Compound, Symmetry, Case, Theory, Theoretical smallest valence-to-conduction band gap at the same k-point [eV], measured
B-tantala, -, +2.25% uniaxial strain along [100], DFT-r2SCAN, 3.632, "unstrained Ta2O5 (Amm2): band gap 4.0 eV (powder, diffuse reflectance)"
CGa₄F₆O, "R3m, no. 160", at 1 GPa, rVV10, 2.672, -